ZnMn2O4 in I41/amd was studied in DFT-PBE, where its atomic volume equals 11.2 A^3/atom. As measured, it has a volume of 10.80 Å³/atom (diffraction). Within PET-OMAD-S (machine-learned potential), Hg2Ge2N3Cl3 in No. 146 is found to have an atomic volume of 17.0 A^3/atom. Within ADP (force field), hcp Nb (remark: doubtful: it relaxed to a cell whose proportions differ from the given one's by over 8%) is found to have an atomic volume of 17.2 A^3/atom. When Nb (Im-3m) is measured, the volume is 18.07 Å³/atom (diffraction). Within DFT-PBEsol, RuCoAl2 in No. 123 is found to have an atomic volume of 12.3 A^3/atom. Within DFT-PBEsol, Al2ZnSnO6 in No. 187 is found to have an atomic volume of 11.1 A^3/atom. Within DFT-PBEsol, Pb2TeS in Ima2 is found to have an atomic volume of 28.9 A^3/atom. Pt3Pd4NiSi8 in No. 6 (-3% uniaxial strain along [100]) was studied in DFT (LDA), where its atomic volume equals 14.0 A^3/atom. Within PET-OMat-S (machine-learned potential), Si3NbSe8 in No. 221 (at 4.5 GPa) is found to have an atomic volume of 20.6 A^3/atom. Within PET-OMat-S (machine-learned potential), Ni4SiGe3 in Pm (+2% biaxial strain in the (100) plane) is found to have an atomic volume of 13.5 A^3/atom. Within PET-OMAD-S (machine-learned potential), dyscrasite (Ag3Sb) in No. 25 (+0.5% biaxial strain in the (001) plane) is found to have an atomic volume of 18.9 A^3/atom. In experiments on unstrained Ag3Sb (Pmm2), the volume is 18.93 Å³/atom (diffraction). Within DFT-PBEsol, HfTiC2 in No. 123 is found to have an atomic volume of 11.2 A^3/atom. KLaTi2O6 in No. 38 (+1% biaxial strain in the (001) plane) was studied in DFT-PBEsol, where its atomic volume equals 11.9 A^3/atom. AgInCuSn in No. 6 was studied in DFT-PBEsol, where its atomic volume equals 19.1 A^3/atom. Within r2SCAN+D3(BJ), Mo2SeTe3 in P21/m is found to have an atomic volume of 24.7 A^3/atom. Within PET-OMat-S (machine-learned potential), BiInN2 in No. 166 is found to have an atomic volume of 15.0 A^3/atom. Within PBE+D3(BJ)-ATM, Ba2SnZrO6 in No. 123 is found to have an atomic volume of 14.6 A^3/atom. SnGe in No. 187 (+2% biaxial strain in the (11-20) plane) was studied in GFN1-xTB (tight binding), where its atomic volume equals 28.9 A^3/atom. Within DFT-PBEsol, ScIn3Al2N6 in No. 156 (+4.5% uniaxial strain along [0001]) is found to have an atomic volume of 13.9 A^3/atom. Within PET-OMat-S (machine-learned potential), PdPtSi in P-62m is found to have an atomic volume of 14.8 A^3/atom. Within PET-OMAD-S (machine-learned potential), Pb6C5Ge in No. 25 is found to have an atomic volume of 20.1 A^3/atom. Ge5Si3 in No. 156 was studied in DFT-PBEsol, where its atomic volume equals 21.8 A^3/atom. Within DFT-PBE, VMo3P4 in No. 25 (+3% uniaxial strain along [001]) is found to have an atomic volume of 14.5 A^3/atom. Within rev-vdW-DF2, BP in No. 194 is found to have an atomic volume of 15.8 A^3/atom. Experiment gives BP (F-43m) a volume of 11.77 Å³/atom (diffraction). RhCo in No. 187 was studied in DFT-PBE, where its atomic volume equals 12.9 A^3/atom.